Calculations on CaNH (space group P4/nmm) with r2SCAN yield a ρ of 2.37 g cm⁻³, an E_compound − E_competing phases of 142 meV atom⁻¹ and a cohesive energy (E_coh) of 3.85 eV/atom.
With r2SCAN, we obtain for Na3SbS4 (space group Cmc21) an average volume per atom of 23.3 A^3/atom. Experimentally, Na3SbS4 (P-421c) has a volume of 23.39 Å³/atom (diffraction).
With r2SCAN, we obtain for Dy3Cu4Ge4 (space group Immm) a formation enthalpy of -0.70 eV/atom.
Calculations on CuNb₂PS₂ (space group P6₃mc) (element: Cu, temperature: 600, vacancies: 0) with PET-MAD corrected by r2SCAN, by classical dynamics (remark: an upper limit) yield a log Cu tracer diffusivity (or upper bound) in the defect-free crystal at 600 K of -6.27 log₁₀ of cm²/s.